Calculated properties

monoclinic Al<sub>4</sub>S<sub>3</sub>Se<sub>3</sub> (P2/m) | PBE+D3(BJ) | heat of formation -1.0 eV per atom
beta-N<sub>4</sub>Si<sub>3</sub>, started as P63 | SevenNet-0 (machine-learned potential) | heat of formation -1.2 eV per atom; vs observed: formation enthalpy -828 kJ/mol, or -1.226 eV/atom (powder, 298.15 K, fluorine combustion calorimetry)
orthorhombic Nb<sub>2</sub>Ni<sub>3</sub>Ta (Pmma) | GGA-PBE | heat of formation -0.2 eV per atom
Pt2S3Se (P3m1) | rev-vdW-DF2 | heat of formation -0.4 eV per atom
SnGeO2 (P4/nmm) | r2SCAN+rVV10 (remark: doubtful: it includes the strain energy of another functional's geometry) | heat of formation -1.2 eV per atom
YGaN2 (Cm) | DFT-LDA | heat of formation -1.4 eV per atom
trigonal Co<sub>8</sub>NbTa<sub>3</sub> (P3m1) | MACE-MPA-0 (machine-learned potential) | heat of formation -0.2 eV per atom
Pd3Nb2Te8 (Pbam) | BLYP (remark: doubtful: it includes the strain energy of another functional's geometry) | heat of formation -0.4 eV per atom
cubic CV<sub>2</sub> (Fd-3m) | r²SCAN | heat of formation -0.5 eV per atom; vs observed: CV2 (phase not stated): formation enthalpy -0.5096 eV/atom (298 K)
hexagonal Co<sub>3</sub>Si<sub>2</sub>SnTi<sub>3</sub> (P-62m) | r²SCAN | heat of formation -0.6 eV per atom
CuCoNi2Al4 (Pmmm) | GGA-PBEsol | heat of formation -0.5 eV per atom
trigonal Co<sub>6</sub>Ga<sub>2</sub>Mn<sub>3</sub>Si (P-3m1) | GGA-PBEsol | heat of formation -0.3 eV per atom
monoclinic Ba<sub>2</sub>O<sub>9</sub>SrTi<sub>3</sub> (Pm) | GGA-PBEsol | heat of formation -3.2 eV per atom
tetragonal N<sub>5</sub>NbZr<sub>4</sub> (I4/mmm) | MACE-MPA-0 (machine-learned potential) | heat of formation -1.6 eV per atom
hexagonal MoS<sub>4</sub>Ti (P-6m2) | r2SCAN+D3(BJ) | heat of formation -1.2 eV per atom
tetragonal CdS<sub>4</sub>Sc<sub>2</sub> (I-4) | DFT-LDA | heat of formation -1.4 eV per atom
orthorhombic Al<sub>3</sub>As<sub>2</sub>Sb (Imm2) | r²SCAN (remark: doubtful: it includes the strain energy of another functional's geometry) | heat of formation -0.5 eV per atom
orthorhombic BaHf<sub>2</sub>O<sub>6</sub>Sr (Amm2) | GGA-PBE (remark: doubtful: it includes the strain energy of another functional's geometry) | heat of formation -3.2 eV per atom
hexagonal Al<sub>3</sub>CeNiPd (P6<sub>3</sub>/mmc) | GGA-PBEsol | heat of formation -0.7 eV per atom
rhombohedral Ga<sub>7</sub>P<sub>3</sub>Sb<sub>4</sub> (R3m) | PET-OMat-S (machine-learned potential) | heat of formation -0.2 eV per atom
2H-CSi (P6<sub>3</sub>mc) | GGA-PBEsol | heat of formation -0.3 eV per atom; vs observed: CSi (phase not stated): formation enthalpy -65.3 kJ/mol (298 K)
monoclinic HfO<sub>8</sub>TiZr<sub>2</sub> (C2/m) | MACE-MPA-0 (machine-learned potential) | heat of formation -3.4 eV per atom
triclinic CGe<sub>5</sub>Si<sub>4</sub>Sn<sub>2</sub> (P1) | PET-OMAD-S (machine-learned potential) | heat of formation 0.2 eV per atom
Zr9Cr4Si (P63/mmc) | GGA-PBE | heat of formation -0.1 eV per atom